Crystal  Space group  Theory  Result  measured
Ba3Zr2S7  I4/mmm  r2SCAN+rVV10  cell volume per atom 26.6 Å^3/atom  volume = 26.55 Å³/atom (295 K, diffraction)
KMnPO4 (potassium manganese phosphate)  P-1  r2SCAN+U  maximum local magnetic moment 4.12 μB; magnetic polarization J 0.00 T; ferromagnetic stabilization energy relative to the lowest competing magnetic order -4 meV per magnetic atom  -
Ag3SbS4  Pmn21  r2SCAN+rVV10  net magnetization 0.00 μB/atom  -
GaAlO3  Pna21  r2SCAN+rVV10  hydrostatic piezoelectric strain constant 0.8 pC/N; lowest principal piezoelectric d coefficient (E ∥ polar axis) -1.5 pC/N; largest shear component of the piezoelectric tensor dij 5.2 pC/N; highest piezoelectric coupling k² for thickness-shear vibration 1.6 %  -
SiPN3  P21  r2SCAN  κL along a at 300 K (BTE, r2SCAN) 112.62 W/m·K; phonon thermal conductivity along b at 300 K from r²SCAN Boltzmann transport calculations 118.31 W/m·K; lattice thermal conductivity κL in the c direction at 300 K from the phonon BTE with the r2SCAN functional 109.97 W/m·K; phonon mean free path at which the normalized cumulative κL reaches 0.5 (BTE with r2SCAN, T = 300 K) 276.2 nm; average lattice thermal conductivity κL at 300 K without isotope scattering (Boltzmann transport equation, r2SCAN) 113.42 W/m·K; r2SCAN BTE 4ph share of heat-carrying phonon scattering at T = 300 K 4.4 %  -
CsPN2  C2/c  strained cells' stresses (r2SCAN)  longitudinal (P-wave) modulus fed into AMSET 66 GPa  -
La2O2(CO3) (lanthanum dioxycarbonate)  Ama2  r2SCAN+rVV10  calculated density 5.39 g cm⁻³; energy relative to competing phases 23 meV atom⁻¹; cohesive energy per atom 6.87 eV atom⁻¹  -
Mg2Ga2Se4S  P-3m1  an optimally tuned hybrid (PBE-based, with a spin-orbit correction)  calculated Eg^dir − Eg (optimally tuned hybrid) 0.00 eV  -
(10-14) Ti3ON surface  R3c  r2SCAN  surface energy 2.19 J m-2  -
K2MgGeTe4  I-42m  r2SCAN+rVV10  net magnetization 0.00 μB/atom  -
Mo3S4  R-3  PBEsol  cell volume per atom 18.7 Å^3/atom  volume = 18.99 Å³/atom (diffraction)
MgHfB4  P6/mmm  PBEsol  shear modulus 147 GPa; E 351 GPa  -